Calculated properties

crystal, symmetry, case, functional, volume [Å³ per atom], measured
orthorhombic UAu₂, "Cmmm, No. 65", -, DFT-PBEsol, 19, UAu2 (P-3m1): volume = 20.30 Å³/atom (diffraction)
trigonal B₂PAs, "P3m1, No. 156", -1.2% biaxial strain parallel to (0001), PET-OMat-S (machine-learned potential), 13, -
triclinic C₂₀Cl₁₄N₄, "P1̄, No. 2", pressurized to 3 GPa, r2SCAN+D3(BJ)-ATM, 15, -
hexagonal Nb₆FeBi₂, "P6̄2m, No. 189", -, DFT-PBEsol, 18, -
PbNiO3, Pm-3m, -, DFT-r2SCAN, 11, -
rhombohedral CuGaSi₂O₆, "R3, No. 146", +2% biaxial strain parallel to (0001), DFT (LDA), 9, -
trigonal LaLiCdAs₂, "P3m1, No. 156", -, PET-OMAD-S (machine-learned potential), 23, -
HfPtMn, I4mm, -, PET-OMat-S (machine-learned potential), 17, -